Simulation summary

Fe2NiIrPt [Imm2] by r²SCAN -> largest atomic moment 3.38 μB, magnetisation 1.51 T, size of the spin polarisation at Fermi level 38 %, lead of parallel spins over the best other order 12.9 meV per magnetic atom
monoclinic RbFeO₈S₂ [P2/m] by HSE06 -> calculated band gap 2.42 eV
quartz-type boron phosphate [P3₁21] by HSE06 -> net moment 0.00 μB per atom
tetragonal KCsO [P4/nmm] by r²SCAN -> volume 24.4 Å³ per atom
cubic Rh₇Fe₉ [Pm3̄m] by r²SCAN -> volume 13.2 Å³ per atom
RhSeCl [P63mc] by GLLB-SC -> calculated excess of the least direct gap over the band gap in GLLB-SC 0.15 eV
monoclinic Hg₃Tl₂Se₄ [C2/c] by r²SCAN+rVV10 -> volume 27.7 Å³ per atom [lab value: volume 27.26 Å³/atom (293 K, diffraction)]
monoclinic lithium orthogermanate [Pc] by HSE06 -> calculated band gap 5.97 eV